Formula	Space group	expt.	Theory	Calculated band gap [eV]
strontium zinc oxide	Pnma, #62	SrZnO2 (Pnma): band gap = 3.95 eV (nanostructure, optical absorption edge)	DD-RSH-CAM with spin-orbit coupling	5.30
TcCd11As24	C222, #21	-	DFT-HSE06	0.20
Cu2CdGeTe2S2	C2, #5	-	DFT-HSE06	1.13
La17Bi6ScO36	P1, #1	-	an optimally tuned hybrid with spin-orbit coupling	4.13